PBEsol, at 300 K with vibrations, on the crystal relaxed again in that predicts that beta-gallium oxide has an atomic volume of 11 Å3/atom. When it is measured, the volume is 10.44 Å³/atom (273 K, diffraction). AM05 predicts that BiVO8Se2 in No. 14 has an a of 6.903 angstrom, a unit cell dimension b of 7.147 angstrom, a lattice parameter c of 27.514 angstrom and a β of 90.13 degrees. vdW-DF-cx gives B2 IrLu in No. 221 a ΔEf of -0.9 eV per atom. Experimentally, it has a formation enthalpy of -171 kJ/mol (298 K, high temperature calorimetry). RPBE gives YbPO4 in I41/amd a ΔEf of -2.5 eV per atom. Measurements on it find a formation enthalpy of -1937 kJ/mol (powder, 298 K, oxide-melt drop solution calorimetry). revPBE predicts that full-Heusler FeCo2Si has a net magnetization of 1.4 Bohr magnetons per atom. As measured, it has a saturation moment per atom of 1.48 μB (1.8 K, SQUID magnetometry). vdW-DF3-opt2 gives rock-salt SrS in Fm-3m an a of 5.993 angstrom. In the lab, SrS (Fm-3m) shows a = 6 Å (rock-salt). r²SCAN0 gives marcasite-type ruthenium diarsenide in No. 58 a calculated direct gap Eg^dir of 2.37 eV. PBE predicts that iridium diselenide in No. 62 has a ΔEf of -0.3 eV per atom. SCAN predicts that A15 AlMo3 in No. 223 has a ΔEf of -0.3 eV per atom. revPBE gives strontium metatantalate in No. 62 a calculated direct gap Eg^dir of 3.29 eV. Experiment gives SrTa2O6 (Pnma) a band gap of 4.4 eV (orthorhombic). revPBE predicts that filled skutterudite Os4CeP12 has an elastic constant C33 of 332 GPa, an elastic constant C44 of 116 GPa and an elastic constant C66 of 116 GPa. r²SCAN0 predicts that monoclinic CuO in C2/c has a Cu spin magnetic moment ms of 0.75 μB. As measured, it has an ordered moment of 0.65 μB (for Cu). HSE06 predicts that Ru2Si3 in Pbcn has a ΔEf of -0.8 eV per atom. rVV10 predicts that InZr2C MAX phase has an a of 3.386 angstrom and a lattice parameter c of 15.153 angstrom. Experiment gives it a = 3.34, c = 14.91 Å (MAX phase). HSEsol predicts that α-Fe2O3 in R-3c has a ΔEf of -1.8 eV per atom. In the lab, it shows a formation enthalpy of -824.2 kJ/mol. PBE0 gives carobbiite (potassium fluoride) an atomic volume of 19 Å3/atom. In the lab, it shows a volume of 19.11 Å³/atom (diffraction). PBEsol predicts that Ca2CuO3 in Immm has an a of 3.233 angstrom, a unit cell dimension b of 3.776 angstrom and a lattice parameter c of 12.005 angstrom. Experimentally, it has a = 3.259, b = 3.779, c = 12.239 Å (diffraction, on the paper's own axes). SCAN predicts that alpha-lithium oxide has a ΔEf of -2.0 eV per atom. Experimentally, Li2O (Fm-3m) has a formation enthalpy of -142.4 kcal/mol (fluorite type, 298 K). r²SCAN predicts that body-centered tetragonal niobium dioxide in No. 88 has an εs of 31. In experiments on it, the static permittivity is 17.5 (low-temperature tetragonal, along c, 298 K, IR reflectance oscillator fit). rev-vdW-DF2 predicts that ZnGdCsTe3 in No. 63 has a Gd spin magnetic moment ms of 6.89 μB. r²SCAN+rVV10 gives B2 GaRu a net magnetization of 0.0 Bohr magnetons per atom. BEEF-vdW gives hexagonal CrH in P63/mmc a compression modulus of 244 GPa. Experiment gives it a bulk modulus of 248 GPa (298 K, DAC XRD compression). HSE06 gives orthorhombic YFeO3 in Pnma (remark: without LO-TO splitting) a maximum zone-center phonon frequency (no LO-TO splitting) of 666 cm-1. RPBE gives monoclinic CaSi2O5 an elastic constant C33 of 321 GPa, an elastic constant C44 of 37.1 GPa and an elastic constant C66 of 85.7 GPa.